Calculated properties

Crystal  Symmetry  Case  Theory  Remark  Result  lab value
TiW  Cmmm  +3% biaxial strain in the (010) plane  PET-OMAD-S (machine-learned potential)  -  volume per atom 16 A^3/atom  -
MgZn2O3  Cm  -0.8% biaxial strain in the (001) plane  PET-OMat-S (machine-learned potential)  -  strain energy E_s 0.996 meV/atom; average in-plane stress (σ_xx + σ_yy)/2 (tensile > 0) -1.611 GPa  -
Sn2GeSiO8  Pmmm  -  GGA-PBE  -  direction-averaged hole mass m_h (harmonic mean) 1.644 m_e  -
ordered Ge0.5Si0.5O2  Ima2  at a pressure of 3 GPa  PET-OMat-S (machine-learned potential)  -  volume per atom 16 A^3/atom  -
beta-tin Ge  -  -  GGA-PBEsol  -  theoretical density 6.571 g/cc; average nearest-neighbor distance 2.657 Å; lattice constant a 5.128 Å; lattice parameter c 2.792 Å; minimum nearest-neighbour distance for Ge 2.657 Å  Ge (phase not stated): density = 5.33 g/cm³ (77 K)
NbWS2Se2  P-6m2  +2% biaxial strain in the (0001) plane, other dimensions held  r²SCAN+rVV10  -  density of states within about 0.2 eV of the Fermi energy 0.499 states/eV per atom  -
ordered Mg0.6Zn0.4O  R-3m  -  PET-MAD-S 1.6 (machine-learned potential)  -  volume per atom 9 A^3/atom  -
ordered Ba0.5Ca0.5TiO3  Amm2  in the BaSrTi2O6 lattice  GGA-PBEsol  -  average nearest-neighbor distance 2.036 Å; Ca-site bond length averaged over the 12 nearest neighbours 2.795 Å  -
GeLi2S4Sr  I-42m  under biaxial strain of +1.6% in the (001) plane  GW (G₀W₀@PBE)  -  computed direct gap E_g,dir 3.675 eV  unstrained GeLi2S4Sr (I-42m): band gap = 3.75 eV (powder, optical absorption edge)
Hg5S3Se2  Cm  -  Stillinger-Weber (force field)  -  B_0 61 GPa  -
O2Si  C2/c  -  GGA-PBE  without LO-TO splitting  ω_max(Γ) 1219 cm-1  O2Si (P42/mnm): highest zone-centre phonon = 966.2 cm⁻¹ (Raman)
OZn  -  under biaxial strain of +0.75% in the (0001) plane  Tersoff (force field)  -  volume per atom 12 A^3/atom  unstrained OZn (P63mc): volume = 11.90 Å³/atom (293 K, diffraction)
orthorhombic BF4Na  -  +2% biaxial strain in (001), no Poisson relaxation  GGA-PBE  -  static dielectric constant 6  -
vaterite CCaO3 (Ama2 model)  -  under biaxial strain of -1% in the (001) plane  PET-OMat-S (machine-learned potential)  -  strain energy E_s 0.799 meV/atom; average in-plane stress (σ_xx + σ_yy)/2 (tensile > 0) -1.027 GPa  -
Sr2CeSnO6  P4/mmm  at 6 GPa  PET-OMat-S+D3(BJ) (machine-learned potential)  -  volume per atom 15 A^3/atom  -
HfZrPtAl  F-43m  -  GGA-PBE  -  formation energy per atom -0.4 eV atom⁻¹  -
BiO4Sb  Cmmm  -  r2SCAN meta-GGA  -  volume per atom 14 A^3/atom  BiO4Sb (C2/c): volume = 12.86 Å³/atom (293 K, diffraction)
ordered Cd0.8Mg0.2Se  I-4m2  -  PBEsol+D3(BJ)  -  direction-averaged hole mass m_h (harmonic mean) 0.252 m_e; shear modulus (VRH average) 13.98 GPa; VRH Young's modulus 38.69 GPa; C11 79.35 GPa; C12 38.11 GPa  -
defect chalcopyrite HgIn2Te4  I-4  -  GGA-PBEsol  -  direction-averaged hole mass m_h (harmonic mean) 0.121 m_e  -
ordered Ge2.5Sn0.5N4  Pm  under biaxial strain of -1% in the (100) plane  HSE06 hybrid DFT  -  computed band-gap energy 2.8 eV  -
ordered Hf0.5Zr0.5O2  Pc  [001] axis strained uniaxially by -2.4%  GGA-PBEsol  -  lattice constant a 5.081 Å; unit cell dimension b 5.075 Å; lattice parameter c 5.114 Å; theoretical density 8.404 g/cc; average nearest-neighbor distance 2.065 Å; d_min(O–first shell) 2.035 Å  -
LiInIr4O8  F-43m  -  GGA-PBEsol  -  density of states within about 0.4 eV of the Fermi energy 0.332 states/eV per atom  -
PbS2Sn  R-3m  -  PBE0  doubtful: the step to a band edge, which was taken from another method's bands, may not hold here  computed band-gap energy 0.0 eV  PbS2Sn (Pnma): optical gap = 1.05 eV
NiPd  R-3m  -  optB88-vdW  doubtful: it includes the strain energy of another functional's geometry  formation energy per atom 0.1 eV atom⁻¹  -
orthorhombic BMo  -  at a pressure of 10 GPa  revPBE  -  computed band-gap energy 0.0 eV  BMo (β, Cmcm) at ambient pressure: band gap = 0 eV (metallic, no gap)
h-BN  -  -  DFT-LDA  -  volume per atom 9 A^3/atom  volume = 9.04 Å³/atom (diffraction)
alpha-Sr3P2O8  R-3m  +2% uniaxial strain along [11-20]  LAK  -  electron effective mass 0.46 m_e  -
LaBiFe2O6  R3  +2% biaxial strain in the (0001) plane, other dimensions held  GGA-PBE  -  total magnetic moment per atom 0.0 μB per atom  -
Ga4TeSe3  P-3m1  P-3m1 order with 0% unlike pairs  r²SCAN+D4  -  computed band-gap energy 1.1 eV  -
Cd2CoMgO4  P3m1  -  r2SCAN meta-GGA  not the ground state; doubtful  density of states within about 0.2 eV of the Fermi energy 0.088 states/eV per atom; degree of spin polarisation around E_F -80.96 %  -
NiSc  Pm-3m  -  GGA-PBEsol  -  mean Fermi velocity ⟨v_F⟩ 6.184 10⁵ m/s  -
GeS  -  two-dimensional (2D) nanosheet, in the SnS lattice  HSE06@PBE  -  CBM depth below vacuum 3.4 eV  -